Simulation summary

| Formula | Symmetry | System | Theory | Result | lab value |
|---|---|---|---|---|---|
| FeSi-type MnSi | - | - | HSE06 | lattice constant a 4.743 Å | a = 4.557 Å (cubic) |
| lillianite Pb<sub>3</sub>Bi<sub>2</sub>S<sub>6</sub> | - | - | rev-vdW-DF2 | volume 26.1 Å³ per atom | volume = 25.89 Å³/atom (diffraction) |
| åkermanite (Ca<sub>2</sub>MgSi<sub>2</sub>O<sub>7</sub>) | - | - | r2SCAN | lattice constant a 7.821 Å; lattice constant c 4.984 Å | a = 7.843, c = 5.01 Å (akermanite (melilite type)) |
| Heusler Pd<sub>2</sub>ZrAl | Fm-3m, no. 225 | - | optB88-vdW | lattice constant a 6.454 Å | a = 6.406 Å (polycrystal, powder XRD) |
| Li<sub>3</sub>N | P6/mmm, no. 191 | - | r2SCAN | volume 10.9 Å³ per atom | volume = 11.36 Å³/atom (diffraction) |
| La<sub>2</sub>Zr<sub>2</sub>O<sub>7</sub> | Fd-3m, no. 227 | - | B3LYP | isotropic shear modulus 88.7 GPa; isotropic Young's modulus 225 GPa; isotropic Poisson's ratio 0.270; elastic constant C11 277 GPa; elastic constant C12 106 GPa; elastic constant C13 106 GPa | shear modulus = 94.2 GPa (pyrochlore, ceramic, 298 K, fully dense value, ultrasonic pulse-echo), Young's modulus = 236.2 GPa (polycrystal, 95.5% dense, pulse-echo), Poisson's ratio = 0.28 |
| Mo<sub>2</sub>BC | Cmcm, no. 63 | - | PBE0 | elastic constant C33 649 GPa; elastic constant C44 192 GPa; elastic constant C66 207 GPa | - |
| Y3Fe5O12 | Ia-3d | - | PBE0 | spin moment of Fe 4.03 μB | ordered moment = 3.75 μB (garnet, for Fe, octahedral (a) site, polarized neutron diffraction) |
| RbBiGeS<sub>4</sub> | P2<sub>1</sub>/c, no. 14 | - | r2SCAN | cohesive energy 3.43 eV per atom | - |
| Rb<sub>3</sub>Nb<sub>2</sub>AsSe<sub>11</sub> | Cc, no. 9 | structure relaxed with r2SCAN+rVV10 | HSE06 | computed band gap 1.95 eV | - |
| Ti2CS | P63/mmc | - | PBE+D3 | energy of formation -1.38 eV per atom | - |
| Na<sub>2</sub>In<sub>2</sub>SiS<sub>6</sub> | Cc, no. 9 | at the r2SCAN geometry | G₀W₀@HSE06 | computed least direct gap 4.40 eV | band gap = 3.27 eV (monoclinic) |
| spinel CoCr<sub>2</sub>O<sub>4</sub> | Fd-3m, no. 227 | - | vdW-DF3-opt2 | lattice constant a 8.277 Å | a = 8.332 Å (spinel, X-ray diffraction) |
| Li(H<sub>2</sub>SeO<sub>3</sub>)(HSeO<sub>3</sub>) | Pc, no. 7 | at the r2SCAN geometry | HISS | computed band gap 6.60 eV | optical gap = 4.9 eV (single crystal, 298 K, approximate value, optical absorption edge) |
| CsYHgSe3 | Cmcm | - | HSE06 | volume 32.2 Å³ per atom | volume = 30.65 Å³/atom (153 K, diffraction) |
| α-InCl | P2<sub>1</sub>3, no. 198 | structure relaxed with r2SCAN+rVV10 | HLE17 | computed band gap 2.83 eV | - |
| Na<sub>2</sub>ZnSn<sub>2</sub>S<sub>6</sub> | Fdd2, no. 43 | - | MS2 | lattice constant a 13.085 Å; lattice constant b 23.640 Å; lattice constant c 7.322 Å | a = 12.951, b = 23.58, c = 7.285 Å (293 K, diffraction, on the paper's own axes) |
| cubic SrF<sub>2</sub> | - | - | vdW-DF3-opt2 | longitudinal speed of sound 5.27 km/s; transverse speed of sound 2.84 km/s; Debye temperature 373 K | longitudinal speed of sound = 5.249 km/s (fluorite, 298 K, Hill average of single-crystal constants, ultrasonic pulse), transverse speed of sound = 2.845 km/s (300 K, Hill average of single-crystal elastic constants), Debye temperature = 380 K (from elastic constants, ultrasonic elastic constants at low temperature) |
| SrGeO3 | Pm-3m | - | r²SCANh | bulk modulus 202 GPa | bulk modulus = 194 GPa (powder X-ray diffraction in a diamond anvil cell) |
| Ca2Ge | Pnma | - | LAK | energy of formation -0.60 eV per atom | - |
| SbSBr | Pnma, no. 62 | - | optB86b-vdW | lattice constant a 8.250 Å; lattice constant b 3.950 Å; lattice constant c 9.806 Å | a = 8.26, b = 3.97, c = 9.79 Å (diffraction, on the paper's own axes) |
| Rb<sub>4</sub>Ge(P<sub>2</sub>Se<sub>6</sub>)<sub>2</sub> | Pca2<sub>1</sub>, no. 29 | - | r²SCAN+D4 | volume 30.4 Å³ per atom | volume = 30.18 Å³/atom (293 K, diffraction) |
| Cs<sub>2</sub>Hg<sub>3</sub>I<sub>8</sub> | Cm, no. 8 | structure relaxed with r2SCAN+rVV10 | G₀W₀@r²SCAN | computed least direct gap 3.30 eV | - |
| cubic Ba<sub>2</sub>YTaO<sub>6</sub> | - | - | revPBE | computed band gap 3.46 eV | band gap = 4.6 eV (powder, diffuse reflectance) |
| KDP-type NH<sub>6</sub>AsO<sub>4</sub> | - | - | r2SCAN | energy of formation -0.93 eV per atom | formation enthalpy = -1052 kJ/mol (298 K) |
| Ag<sub>7</sub>PbP<sub>3</sub>S<sub>12</sub> | P2<sub>1</sub>/c, no. 14 | - | LDA | volume 19.9 Å³ per atom | volume = 21.37 Å³/atom (293 K, diffraction) |
| P-phase NaNbO3 | Pbcm | - | HSE06 | computed least direct gap 3.84 eV | smallest direct gap = 4.45 eV (295 K, spectroscopic ellipsometry) |
| Na<sub>3</sub>MoO<sub>4</sub>Cl | P4/nmm, no. 129 | - | PBE | lattice constant a 7.591 Å; lattice constant c 5.401 Å | a = 7.494, c = 5.341 Å (296 K, diffraction) |
| Bi<sub>2</sub>Ge<sub>3</sub>O<sub>9</sub> | P6<sub>3</sub>/m, no. 176 | - | r²SCAN+D4 | lattice constant a 6.971 Å; lattice constant c 9.833 Å | a = 7.006, c = 9.786 Å (diffraction) |
| halite (NaCl) | - | - | PBE | longitudinal speed of sound 4.51 km/s; transverse speed of sound 2.61 km/s; Debye temperature 302 K | longitudinal speed of sound = 4.57 km/s (halite, polycrystal, pore-free evaporite rock, mean value), transverse speed of sound = 2.65 km/s (halite), Debye temperature = 321 K (0 K) |
| C15 ZrZn<sub>2</sub> | - | - | HSEsol | net moment 0.36 μB per atom | saturation moment per atom = 0.0567 μB |
| La<sub>3</sub>Te<sub>4</sub> | I-43d, no. 220 | - | r2SCAN | volume 32.8 Å³ per atom | volume = 31.79 Å³/atom (diffraction) |